First-principles data

Calculations on the tantalum phosphide TaP in Fm-3m, #225 with PET-OMat-S (machine-learned potential) yield an average volume per atom of 16.2 Å^3/atom.
With MACE-MPA-0 (machine-learned potential), we obtain for ordered Ge0.5Si0.5O2 in Cmmm, #65 an average volume per atom of 8.9 Å^3/atom.
With LDA, we obtain for In4GaSb5 in R3m (at 1.5 GPa) an average volume per atom of 31.9 Å^3/atom.
Calculations on Li2O6TeZr in R3, #146 ((0001) biaxial strain, ε = +0.8%) with r2SCAN+D3(BJ)-ATM+SOC yield an average volume per atom of 10.7 Å^3/atom. Experiment gives unstrained Li2O6TeZr (R3) a volume of 10.70 Å³/atom (diffraction).
Calculations on Co7Ge3Si3Ti4 in R3m, #160 ((0001) biaxial strain, ε = -1%) with PET-OMat-S (machine-learned potential) yield an average volume per atom of 12.6 Å^3/atom.
Calculations on RuAl2 intermetallic in I4/mmm, #139 ((001) biaxial strain, ε = -0.5%) with MACE-MPA-0 (machine-learned potential) yield an average volume per atom of 13.7 Å^3/atom.
With LDA, we obtain for CoGePt3Si3 in Pm, #6 an average volume per atom of 14.2 Å^3/atom.
Calculations on FeH2O5Se in C2/c, #15 with PBE yield an average volume per atom of 11.5 Å^3/atom.
With PBE, we obtain for Mo2CoS4 in C2/m (-2.25% biaxial strain in the (010) plane) an average volume per atom of 14.8 Å^3/atom. As measured, unstrained Mo2CoS4 (C2/m) has a volume of 15.82 Å³/atom (diffraction).
Calculations on SSeZr in P-6m2, #187 with PBE+D3(BJ) yield an average volume per atom of 22.8 Å^3/atom.
Calculations on the indium oxide In2O3 in R-3c, #167 (under 15 GPa pressure) with PBEsol yield an average volume per atom of 11.7 Å^3/atom. Experiment gives In2O3 (R-3c) at ambient pressure a volume of 12.61 Å³/atom (diffraction).
Calculations on ordered Ta0.5Nb0.5N in Imm2, #44 with PW91 yield an average volume per atom of 11.0 Å^3/atom.
Calculations on HfSnS4 in Cmmm (-1.5% uniaxial strain along [100]) with PBEsol yield an average volume per atom of 22.3 Å^3/atom.
Calculations on ordered Sc0.4In0.2Ga0.4N in Immm, #71 (under 6 GPa pressure) with PBEsol yield an average volume per atom of 10.6 Å^3/atom.
Calculations on ordered KAgSe0.5Te0.5 in P4mm, #99 ((001) biaxial strain, ε = +1%) with PET-OMat-S (machine-learned potential) yield an average volume per atom of 29.4 Å^3/atom.
With PBEsol, we obtain for the potassium magnesium phosphide KMgP in P4/nmm, #129 an average volume per atom of 24.5 Å^3/atom.